Ag2In2GeSe6 (Cc, #9)
functional: HSE
calculated least direct gap: 1.36 eV
calculated band gap with spin-orbit coupling: 1.34 eV
experiment: band gap = 1.62 eV (100 K, optical absorption edge)

CaTi2SnO6 (Amm2, #38)
functional: HSE
calculated least direct gap: 2.89 eV

RbCu2TaSe4 (Ama2)
functional: HSE
calculated least direct gap: 2.61 eV
calculated band gap with spin-orbit coupling: 2.56 eV

V2TeO6 (P42/mnm)
functional: HSE
calculated least direct gap: 2.97 eV
density: 5.66 g/cm³
energy above competing phases: 11 meV/atom